Computed values

α-cristobalite SiO2 [#92], (001) in-plane biaxial strain of +0.75% | HSE03 | calculated smallest direct gap: 7.058 eV [experiment: unstrained SiO2 (P42/mnm): optical gap = 8.75 eV (single crystal, 290 K, optical absorption threshold)]